Calculated properties

PBEsol+SOC run on Nb2Rh2BiSb [P-4m2] finished: magnetization M = 0.0 μ_B/atom
DFT (PBEsol) run on As2O3 [P31c], at 7.5 GPa finished: ε_s = 19; vs experiment: As2O3 (senarmontite type, Fd-3m) at ambient pressure: static permittivity 3.3
Stillinger-Weber (force field) run on cadmium mercury telluride (Cd₄HgTe₅) [R3m, #160], [112̄0]–[0001] shear strain: +3% finished: elastic strain energy = 1.617 meV atom⁻¹, shear stress σ_s = 0.507 GPa
PET-MAD-S 1.6 (machine-learned potential) run on W₄Si₃Ge [C2/m, #12] finished: wavenumber of the lowest-lying optical phonon at the Brillouin zone centre (negative if imaginary) = 100.9 1/cm
DFT (PBEsol) run on WNi₃Ga₂ intermetallic [P4/mmm, #123] finished: in-plane ρλ product = 6.979 10⁻¹⁶ Ω m², c-axis resistivity–mean free path product = 13.25 10⁻¹⁶ Ω m², ν_VRH = 0.340, isotropic aggregate V_P = 5.216 km s⁻¹, polycrystalline transverse sound velocity = 2.567 km s⁻¹, θ_D from elastic constants = 373.0 K
r2SCAN meta-GGA run on rhombohedral potassium niobate, [11̄00] axis strained uniaxially by -0.75% (remark: without LO-TO splitting) finished: ω_max(Γ) = 602 1/cm; vs experiment: unstrained KNbO3 (R3m): highest zone-centre phonon 600 cm⁻¹ (A1(TO) frequency)
PBE0 run on Zn2SnSeS3 [Cm] finished: cell volume per atom = 24 Å³/atom
SevenNet-0 (machine-learned potential) run on BaSr5SSe3Te2 [Cm] (remark: without LO-TO splitting) finished: ω_max(Γ) = 182 1/cm
DFT-LDA run on indium lead telluride (InPbTe) [C2/m, #12] finished: electronic density of states near the Fermi level (within about 0.4 eV) = 0.236 states/eV per atom
DFT-LDA run on yttrium iridium copper carbide (Y₂IrCuC) [P4/mmm, #123] finished: electronic density of states near the Fermi level (within about 0.2 eV) = 0.313 states/eV per atom
HISS run on Cs₂GeCl₅Br [I4mm, #107] finished: calculated band-gap energy = 3.9 eV
r2SCAN meta-GGA run on potassium hexafluoroarsenate (KAsF₆) [R3̄, #148] finished: ε_s = 5
DFT (PBEsol) run on Cd3HgS2Se2 [R3m] finished: formation energy per atom = -0.5 eV atom⁻¹
PET-OMAD-S (machine-learned potential) run on IrPtAl2 [Cmme] finished: formation energy per atom = -0.9 eV atom⁻¹
HSE06 hybrid DFT run on Ir2ZnAl [P4/mmm] (remark: without LO-TO splitting) finished: ω_max(Γ) = 374 1/cm
r2SCAN meta-GGA run on yttrium lutetium vanadium oxide (YLuV₂O₈) [I4̄, #82] (remark: without LO-TO splitting) finished: ω_max(Γ) = 845 1/cm
r²SCAN+D3(BJ) run on TiBr₂Cl [P1, #1] (remark: without LO-TO splitting) finished: ω_max(Γ) = 337 1/cm
rev-vdW-DF2 run on LaRuSn intermetallic [P4/nmm, #129] finished: electronic density of states near the Fermi level (within about 0.2 eV) = 0.990 states/eV per atom
DFT-LDA run on AlInN2 [P-4m2] finished: ΔH_mix relative to AlN (F4̄3m) and InN (F4̄3m) = 52.62 meV atom⁻¹
r²SCAN+D3(BJ)-ATM run on In₆NP₂As₃ [P3m1, #156], -2% equibiaxial strain in (0001) finished: elastic strain energy = 8.717 meV atom⁻¹, average in-plane stress (σ_xx + σ_yy)/2 (tensile > 0) = -2.863 GPa
DFT (PBEsol) run on TaTi₂S₅Se [P3m1, #156] finished: calculated band-gap energy = 0.0 eV
optB88-vdW+U+SOC run on vanadium manganese fluoride (VMnF₆) [R3̄, #148] (remark: not the ground state) finished: magnetization M = 0.5 μ_B/atom
DFT (PBEsol) run on K₃F₂Br [Immm, #71] finished: θ_D from elastic constants = 231.8 K
DFT (PBEsol) run on CsBi2F7 [Cmmm], at 2.5 GPa finished: wavenumber of the lowest-lying optical phonon at the Brillouin zone centre (negative if imaginary) = -76.12 1/cm, relative permittivity ε_r (electronic contribution, averaged over directions) = 2.976, directionally averaged long-wavelength refractive index = 1.725